{"formula": "NaCl-type rubidium iodide", "xc": "PBE0", "rigidity modulus μ of the isotropic aggregate [GPa]": 5.09, "tensile modulus (isotropic) [GPa]": 13.0, "isotropic Poisson's ratio": 0.279, "second-order elastic constant C11 [GPa]": 23.2, "second-order elastic constant C12 [GPa]": 3.1, "second-order elastic constant C13 [GPa]": 3.1, "experiment": "shear modulus 5 GPa, Young's modulus 13.04 GPa (NaCl structure, polycrystal, 298 K, Voigt-Reuss-Hill average of single-crystal constants, from single-crystal elastic constants), Poisson's ratio 0.31 (polycrystal, 298 K), C11 25.5 GPa (single crystal, 300 K), C12 3.6 GPa"}
{"formula": "rhombohedral germanium monotelluride", "xc": "vdW-DF-cx", "cell length a [Å]": 4.179, "unit-cell parameter c [Å]": 10.567, "experiment": "a = 4.173, c = 10.691 Å (300 K, diffraction)"}
{"formula": "delta-CsPbI3", "sg": "Pnma", "xc": "r2SCAN, corrected for spin-orbit coupling", "ΔE_f [eV/atom]": -1.15, "experiment": "formation enthalpy -538.9 kJ/mol (solution calorimetry in DMSO)"}
{"formula": "ZnMn2O4", "sg": "I41/amd", "xc": "HSEsol", "remark": "the highest of several in any direction", "longitudinal optical phonon frequency at the Γ point [cm⁻¹]": 755}
{"formula": "Cs2 Ge3 Mg1 Se8", "sg": "P2_12_12_1, no. 19", "xc": "HSE06+D3", "theoretical VBM–CBM gap [eV]": 2.42, "experiment": "band gap 2.04 eV (orthorhombic)"}
{"formula": "Heusler Pd2HfAl", "sg": "Fm-3m", "xc": "r²SCAN", "ΔE_f [eV/atom]": -0.84}
{"formula": "orthorhombic ZnSb", "sg": "Pbca", "case": "on the r2SCAN structure", "xc": "CAM-B3LYP", "theoretical VBM–CBM gap [eV]": 2.76, "experiment": "band gap 0.56 eV (298 K, from conductivity slope or optical absorption edge, not stated which)"}
{"formula": "wurtzite magnesium telluride", "sg": "P6_3mc, no. 186", "case": "using the r2SCAN-rVV10 relaxed structure", "xc": "HSE06", "theoretical VBM–CBM gap [eV]": 3.34, "experiment": "band gap 3.49 eV (β, wurtzite, direct)"}
{"formula": "barium nickel tantalate (Ba3NiTa2O9)", "sg": "P-3m1, no. 164", "case": "using the r2SCAN-rVV10 relaxed structure", "xc": "HSE06", "remark": "on the structure from r²SCAN+rVV10, of the electrons alone, at long wavelengths", "optical index n": 2.09, "birefringence Δn": 0.0138}
{"formula": "Ge1 Li2 Zn1", "sg": "F-43m, no. 216", "xc": "r2SCAN+D3", "ΔE_f [eV/atom]": -0.39}
{"formula": "Ag1 K2 S4 V1", "sg": "Fddd, no. 70", "xc": "vdW-DF-cx", "cell length a [Å]": 5.722, "length of lattice vector b [Å]": 12.808, "unit-cell parameter c [Å]": 22.060, "experiment": "a = 5.807, b = 12.939, c = 22.296 Å (diffraction, on the paper's own axes)"}
{"formula": "ulexite (NaCaB5O6(OH)6·5H2O)", "xc": "AM05", "cell length a [Å]": 6.605, "length of lattice vector b [Å]": 8.731, "unit-cell parameter c [Å]": 12.786, "interaxial angle alpha [degrees]": 104.50, "unit-cell angle β [degrees]": 90.42, "γ [degrees]": 108.67}